First-principles data

In6P5As(100) surface in C2, No. 5, slab thickness = 6.3 Å by HISS → calculated band gap 1.3 eV
HfRhCuZn in F-43m, (110) surface, 8.7 Å film by PBEsol → calculated band gap 0.0 eV
Hf2Fe2IrRhAl2 in P-4m2 by HSE06 → calculated band gap 1.1 eV
Sr2NF, film with its surfaces parallel to the (001) planes, approximately 13 Å thick by HISS+SOC → calculated band gap 1.9 eV
Hf4GePN2 in P-6m2, No. 187 by LDA → calculated band gap 0.0 eV
Y3Ru2Ni(101) surface in P4/mmm, No. 123, slab thickness = 9.6 Å by vdW-DF2 → calculated band gap 0.0 eV
Cu2ZrS3 in C2/m, No. 12 by HISS → calculated band gap 1.9 eV
tetragonal YNbO4 in I4_1/a, No. 88 by HLE16 → calculated band gap 3.7 eV [experimental value: YNbO4 (C2/c): optical gap 4.3 eV (luminescence excitation spectrum)]
InGaCrAlO6 in R3, No. 146 by DD-RSH-CAM → calculated band gap 5.7 eV
Cd4SnS4Se(11-20) surface in R3m, No. 160, slab thickness = 7.8 Å by HSE06 → calculated band gap 1.2 eV
Zr5In(100) surface in Cmmm, No. 65, slab thickness = 8.8 Å by r2SCAN → calculated band gap 0.0 eV
NaAcTe2, film with its surfaces parallel to the (11-20) planes, film thickness ~9 Å, {110}-oriented with respect to the parent cubic axes, La in place of the outermost Ac by HSE06 → calculated band gap 2.3 eV
Sc2Te3 in R-3, No. 148 by CAM-B3LYP → calculated band gap 3.4 eV
Hf4Fe2PdPtSb4 in I-4, No. 82 by HSE06 → calculated band gap 1.4 eV
Sc5Ru4Ga in P4/mmm by HISS → calculated band gap 0.0 eV
SrGaBi(010) surface in Pnma, No. 62, slab thickness = 9.7 Å by HISS+SOC → calculated band gap 0.2 eV
scheelite-type SrZnF4(001) surface, slab thickness = 8.7 Å by HSE06 → calculated band gap 7.2 eV
Ti2IrO5(001) surface in C2/m, No. 12, slab thickness = 9.7 Å by HSE06 → calculated band gap 1.9 eV
Y5PtZn4(101) surface in P4/mmm, No. 123, slab thickness = 13.8 Å by HSE06 → calculated band gap 0.0 eV
Ta2Pt in I4/mmm, (001) surface, 12.7 Å film by vdW-DF-C09 → calculated band gap 0.0 eV
Cu2GeS3(010) surface in Cmc2_1, No. 36, slab thickness = 9.6 Å by HISS → calculated band gap 2.2 eV [experimental value: bulk Cu2GeS3 (Cc): band gap 1.59 eV (exciton photoluminescence)]
CsRbAuP in Ama2, No. 40 by N12-SX → calculated band gap 1.5 eV
β-Be3N2 by N12-SX → calculated band gap 4.7 eV [experimental value: Be3N2 (Ia-3): band gap 3.8 eV (film, ellipsometry)]
SrPbCuO2F2 in Cmcm, No. 63 by PBEsol → calculated band gap 0.0 eV
BaScAuSe3 in P21/m, (010) surface, 10.2 Å film by HSE06 → calculated band gap 1.8 eV
Sr8RhAu2(010) surface in C2/m, No. 12, slab thickness = 9.6 Å by HSE06 → calculated band gap 0.0 eV
chalcopyrite ZnGeN2(110) surface, slab thickness = 4.8 Å by HSE06 → calculated band gap 2.6 eV [experimental value: bulk ZnGeN2 (orthorhombic, Pna21): band gap 3.3 eV]
Hf3TiBi2P2(11-20) surface in P3m1, No. 156, slab thickness = 9.4 Å by HSE06 → calculated band gap 0.0 eV
W2Mo13 in P-1 by HISS → calculated band gap 0.0 eV
CoPd2(100) surface in C2/m, No. 12, slab thickness = 9.7 Å by HISS → calculated band gap 0.0 eV
Ta2AuAl(110) surface in P4mm, No. 99, slab thickness = 6.0 Å by HSE06 → calculated band gap 0.0 eV
Ga2NP(110) surface in Pmc2_1, No. 26, slab thickness = 9.1 Å by HSE06 → calculated band gap 2.2 eV